Calculations on rhombohedral barium carbide (BaC<sub>2</sub>) (R-3m, #166) with HSE06+D3 yield a calculated band gap of 2.5 eV.
Calculations on monoclinic SbTeSe (C2/m, #12) with HSE06 yield a calculated band gap of 0.3 eV.
Calculations on tetragonal HfCd (P4/nmm, #129) with r2SCAN yield a calculated band gap of 0.0 eV.
Calculations on orthorhombic Mg<sub>23</sub>ZnSb<sub>4</sub>As<sub>4</sub>N<sub>8</sub> (Amm2, #38) with DD-r2SCANH with spin-orbit coupling yield a calculated band gap of 1.7 eV.
With DD-r2SCANH, we obtain for KNaF2 (P63/mmc) a calculated band gap of 12.3 eV.
Calculations on KSi2Se4 (C2/m) with HSE06 yield a calculated band gap of 2.7 eV.
With HSE06, we obtain for Th3GeSi4 (Amm2) a calculated band gap of 0.0 eV.
With r2SCAN+rVV10, we obtain for IrSbO3 (R-3) a calculated band gap of 0.9 eV.
With HSE06, we obtain for orthorhombic CaMn<sub>2</sub>AsN (Cmcm, #63) a calculated band gap of 1.5 eV.
When TlGaSe2 (C2/c) is measured, the band gap is 1.93 eV. With DD-r2SCANH with spin-orbit coupling, we obtain for tetragonal thallium gallium diselenide (TlGaSe<sub>2</sub>) (I4/mcm, #140) a calculated band gap of 1.1 eV.
Calculations on LiScIrSb (F-43m) with HSE06 yield a calculated band gap of 1.5 eV.
With DD-RSH-CAM with spin-orbit coupling, we obtain for orthorhombic BaCd<sub>4</sub>Al<sub>12</sub>Se<sub>9</sub>S<sub>12</sub> (Cmm2, #35) a calculated band gap of 3.0 eV.
With HSE06, we obtain for half-Heusler LiMgSb (F-43m) a calculated band gap of 1.7 eV.
Calculations on Na3CuNb2Sb2O12 (R-3) with HSE06 yield a calculated band gap of 1.3 eV.
With HSE06, we obtain for monoclinic Ba<sub>4</sub>IrO<sub>7</sub> (Pc, #7) a calculated band gap of 2.0 eV.
With r2SCANh, we obtain for tetragonal La<sub>2</sub>ZnO<sub>2</sub>Te<sub>2</sub> (P4<sub>2</sub>/nmc, #137) a calculated band gap of 2.6 eV.
With DD-r2SCANH with spin-orbit coupling, we obtain for Li8Ba3Ca3Si4N12 (C2/m) a calculated band gap of 3.6 eV.
Calculations on InPaN2 (R3m) with r2SCAN yield a calculated band gap of 1.3 eV.
Calculations on monoclinic ScInAl<sub>2</sub>O<sub>6</sub> (P2/m, #10) with r2SCAN yield a calculated band gap of 3.9 eV.
With r2SCAN, we obtain for Pr2Hf2O7 (Fd-3m) (remark: 4f levels left out) a calculated band gap of 4.7 eV.
With HSE06, we obtain for Si2O3 (R-3c) a calculated band gap of 5.7 eV.
In the lab, CdSnAs2 (I-42d) shows a band gap of 0.22 eV (polycrystal, 98% dense, thermal activation of high-temperature resistivity). With r2SCAN+rVV10, we obtain for tetragonal cadmium tin arsenide (CdSnAs<sub>2</sub>) (P-4m2, #115) a calculated band gap of 0.0 eV.
With r2SCAN, we obtain for monoclinic Zn<sub>2</sub>SbBr<sub>2</sub> (P2<sub>1</sub>, #4) a calculated band gap of 1.8 eV.
Calculations on Ba2(PO4)Br (Pbcm) with HSE06 yield a calculated band gap of 5.9 eV.